At the hybrid DFT (HSE06) level, CaV2O6 (space group Pbcn) shows a modulus of elasticity (HSE06) of 130 GPa, a rigidity modulus of 50.4 GPa and a bulk modulus K at the HSE06 level of 102 GPa. In experiments on CaV2O6 (C2/m), the bulk modulus is 49.1 GPa (powder, high-pressure synchrotron X-ray diffraction). At the hybrid DFT (HSE06) level, FeO4Sb (space group I4_1md) shows a modulus of elasticity (HSE06) of 274 GPa, a rigidity modulus of 106.8 GPa and a bulk modulus K at the HSE06 level of 210 GPa. According to hybrid DFT (HSE06), PbCrO(BO3) (space group Pnma) has a modulus of elasticity (HSE06) of 125 GPa, a shear modulus (HSE06) of 50 GPa and an elastic bulk modulus of 83.7 GPa. According to hybrid DFT (HSE06), Ag2PS3 (space group P2_12_12_1) has a modulus of elasticity (HSE06) of 24 GPa, a rigidity modulus of 9 GPa, an elastic bulk modulus of 24 GPa, a minimum shear modulus of 5.1 GPa and a fraction of the volume contraction along the least compressible direction of 11.3 %.